| compound | space group | case | theory | remark | result | experiment |
|---|---|---|---|---|---|---|
| MoV3Se8 | C2/m | - | HSEsol | - | net spin moment 0.38 μB per atom | - |
| tetragonal Hf1 O8 Ti2 Zr1 | I4̄, No. 82 | - | hybrid DFT (HSE06) | - | calculated direct gap E_g,dir 4.912 eV | - |
| PdCoSe2 | R-3m | - | PET-OMat-S (machine-learned potential) | - | stiffness matrix element C44 26.80 GPa; Poisson's ratio ν_H in the Hill approximation 0.359; longitudinal wave velocity of the polycrystalline aggregate 4.081 km s⁻¹; v_t (polycrystal) 1.914 km s⁻¹; Debye temperature (elastic) 242.2 K | - |
| trigonal Ge3 Si8 Sn1 | P3m1, No. 156 | - | GFN1-xTB (tight binding) | - | lowest zone-center optical phonon frequency (negative if imaginary) 33.86 cm⁻¹ | - |
| tetragonal Co1 Ir1 O6 Sb2 | P4mm, No. 99 | - | rev-vdW-DF2 | - | heat of formation -0.89 eV/atom | - |
| cubic ordered AlSb₀.₇₅As₀.₂₅ | P4̄3m, No. 215 | - | DFT-PBE | - | lowest zone-center optical phonon frequency (negative if imaginary) 69.11 cm⁻¹ | - |
| rock-salt NaBr | Fm-3m | at 1.5 GPa | PBE0@PBE | - | calculated direct gap E_g,dir 6.306 eV | NaBr (Fm-3m) at ambient pressure: band gap = 7.7 eV (single crystal) |
| trigonal ordered WS₁.₇₅Se₀.₂₅ | P3m1, No. 156 | +0.5% biaxial strain in the (0001) plane | PET-MAD-S 1.6+D3(BJ) (machine-learned potential) | - | E_strain 0.880 meV/atom; mean in-plane normal stress in the tension-positive convention 1.550 GPa | - |
| tetragonal Cd1 Sn1 Te2 | P4mm, No. 99 | - | rev-vdW-DF2 | - | heat of formation -0.05 eV/atom | - |
| tetragonal Bi2 O2 Se1 | I4/mmm, No. 139 | at 1.5 GPa | DFT-PBE | - | atomic volume 18.8 Å^3/atom | Bi2 O2 Se1 (I4/mmm) at ambient pressure: volume = 18.49 Å³/atom (diffraction) |
| orthorhombic B2 Fe2 Ni1 Pt1 | Fmm2, No. 42 | - | r²SCAN+rVV10 | - | density of electronic states g(E) within roughly 0.2 eV on either side of the Fermi level 0.487 states/eV per atom; spin polarisation of the electronic states near the Fermi level -47.76 %; maximum site-projected spin moment 2.616 Bohr magnetons | - |
| SnGe3Si2N8 | Pm | +3% biaxial strain in the (001) plane | DFT-PBEsol | - | maximum first-shell N–neighbour separation r_max 2.020 Å; lattice strain Δd/d_0 of the (001) planes -2.329 % | - |
| orthorhombic C1 Fe3 | Pnma, No. 62 | -1.6% biaxial strain in the (001) plane | DFT-PBEsol | - | density of electronic states g(E) within roughly 0.4 eV on either side of the Fermi level 1.008 states/eV per atom; spin polarisation of the electronic states near the Fermi level -3.45 %; maximum site-projected spin moment 1.747 Bohr magnetons; mean in-plane normal stress in the tension-positive convention -5.981 GPa | - |
| D022 Mn₃Ga | - | +1% uniaxial strain along [100] | DFT-PBEsol | - | cell length c 6.940 Å; mass density 8.067 g/cm3; mean nearest-neighbour distance 2.531 Å; smallest first-neighbour distance of manganese 2.528 Å; maximum first-shell Mn–neighbour separation r_max 2.638 Å; mean lateral strain ε_lat -0.456 % | unstrained Mn3Ga (Al3Ti type, I4/mmm): a = 3.909, c = 7.098 Å (powder, 300 K, XRD Rietveld refinement); unstrained Mn3Ga (tetragonal, I4/mmm): density = 7184 kg/m³ (300 K, from X-ray cell) |
| zinc-blende ZnS | F-43m | - | DFT (LDA) | doubtful: it includes the strain energy of another functional's geometry | ΔE (vs. P63/mmc phase) -278.8 meV/atom | - |
| orthorhombic Hf2 Nb1 O8 Ti1 | Cmmm, No. 65 | +2.4% biaxial strain in the (001) plane | DFT-PBEsol | - | atomic volume 12.1 Å^3/atom | - |
| MnZnSe2 | P3m1 | - | DFT-PBE | - | maximum site-projected spin moment 4.744 Bohr magnetons | - |
| monoclinic ordered Sn₀.₂₅Ge₀.₇₅Te | C2/m, No. 12 | -1.2% uniaxial strain along [100] | PBE0 | doubtful: the k-points may have missed a band edge, or a crossing of bands | calculated direct gap E_g,dir 0.509 eV | - |
| Fe4Ni | C2/m | +3% biaxial strain in the (100) plane | DFT-PBEsol | - | DOS at E_F 0.880 states/eV per atom; spin polarisation of the electronic states near the Fermi level -63.28 %; maximum site-projected spin moment 2.588 Bohr magnetons | - |
| Ga5AlN6 | R3 | -2.4% biaxial strain in the (0001) plane | DFT-PBEsol | - | effective mass of electrons 0.21 m_0 | - |
| hexagonal B3 In1 N4 | P6̄m2, No. 187 | - | DFT (r2SCAN) | - | effective mass of electrons 0.26 m_0 | - |
| Pb2MgS2Se | P-3m1 | +3% biaxial strain in the (0001) plane, other dimensions held | rev-vdW-DF2 | - | calculated direct gap E_g,dir 0.838 eV | - |
| rhombohedral Ba2 La1 O6 Sb1 | R3̄, No. 148 | - | DFT (r2SCAN) | - | compression modulus 128 GPa | - |
| Cs4BiTaCl12 | P-3m1 | - | DFT-PBE | doubtful | cell length c 13.19 Å | - |
| hexagonal As4 Gd1 Pd6 | P6̄m2, No. 187 | - | PBE+U | - | heat of formation -0.56 eV/atom | - |
| orthorhombic O4 Si1 Zr1 | Cmmm, No. 65 | - | MACE-MPA-0 (machine-learned potential) | - | atomic volume 10.6 Å^3/atom | O4 Si1 Zr1 (I41/amd): volume = 10.97 Å³/atom (diffraction) |
| rhombohedral Au1 Co6 Ge4 | R3̄m, No. 166 | - | DFT-PBE | - | net spin moment 0.00 μB per atom | - |
| CaZn2Cu3 | Cmmm | -1.5% uniaxial strain along [100] | SevenNet-0 (machine-learned potential) | - | atomic volume 16.0 Å^3/atom | - |
| InCu3O2 | R-3m | -1.6% biaxial strain in the (0001) plane | DFT-PBEsol | - | atomic volume 15.2 Å^3/atom | - |
| tetragonal Cu1 N2 Rb1 Ti1 | P4̄m2, No. 115 | - | DFT-PBE | - | orientationally averaged effective hole mass (harmonic average) 1.446 m_0 | - |
| tetragonal ordered Al₀.₅Ga₀.₅Sb | P4̄m2, No. 115 | - | PBE0@PBE | - | calculated direct gap E_g,dir 1.792 eV | - |
| Mg2ZnO3 | Immm | -2% biaxial strain in the (010) plane | rigid-ion Morse (force field) | - | E_strain 8.574 meV/atom; mean in-plane normal stress in the tension-positive convention -7.736 GPa | - |